First-principles data

MACE-MPA-0 (machine-learned potential) run on CrMoN2 [P-3m1] finished: lowest zone-center optical phonon frequency (negative if imaginary) = 62.30 cm⁻¹
optB88-vdW run on ordered Mo₀.₅W₀.₅S₂ [P6̄m2, no. 187], biaxially strained by -1% in the (0001) plane finished: lowest zone-center optical phonon frequency (negative if imaginary) = 28.60 cm⁻¹
DFT-PBEsol run on delafossite silver aluminate [R3̄m, no. 166], uniaxial strain ∥ [0001]: -1.2% finished: atomic volume = 11 A^3/atom; vs observed: unstrained AgAlO2 (P63/mmc): volume 11.09 Å³/atom (diffraction)
MACE-MPA-0 (machine-learned potential) run on Ba2LaRuO6 [R-3] (remark: not the ground state) finished: K_0 = 122 GPa